DFT results

Ag3Cu3N2 (space group P-4m2), +0.75% uniaxial strain along [110] | r2SCAN meta-GGA | calculated E$_{g}$^dir: 0.702 eV
CdZnS2 (space group P63mc) | MACE-MPA-0+D3(BJ) (machine-learned potential) | ΔH$_{f}$: -0.7 eV/atom
rock-salt yttrium mononitride | vdW-DF2 | cell volume per atom: 16 Å³/atom [observed: volume = 14.65 Å³/atom (diffraction)]
InGaO$_{3}$ (space group R$\bar{3}$), +1.6% biaxial strain in the (0001) plane | GW (G0W0@PBE) | calculated band gap: 2.8 eV [observed: unstrained InGaO3 (β-Ga2O3 type, C2/m): band gap = 3.3 eV (approximate)]
Si4CGe3 (space group Amm2), +3% uniaxial strain along [100] | PET-OMAD-S (machine-learned potential) | E$_{strained}$ − E$_{unstrained}$: 6.342 meV/atom | stress along the uniaxial loading direction (positive for tension): 3.631 GPa
MnNbSe4 (space group P-6m2) | DFT (PBE) | magnetization M: 0.5 μB/atom
4H-carborundum (space group P6$_{3}$mc), +1% uniaxial strain along [0001] | DFT (PBE) | average transverse strain: -0.083 %
strontium metaplumbate (SrPbO$_{3}$) (space group Pm$\bar{3}$m) | LAK | cell volume per atom: 16 Å³/atom [observed: SrPbO3 (Pnma): volume = 14.54 Å³/atom (diffraction)]